First-principles data

| crystal | space group | case | method | result | measured |
|---|---|---|---|---|---|
| Zr3O | P-31c | - | PBEsol | volume 17.5 Å³/atom | Zr3O (R-3c): volume = 17.83 Å³/atom (diffraction) |
| Ca3Pt6PdB2 (calcium platinum palladium boride) | C2/m, No. 12 | neutral vacancy on the B sublattice, 36-atom cell | r2SCAN | density of states within about 0.4 eV of the Fermi level 0.338 states/eV per atom | - |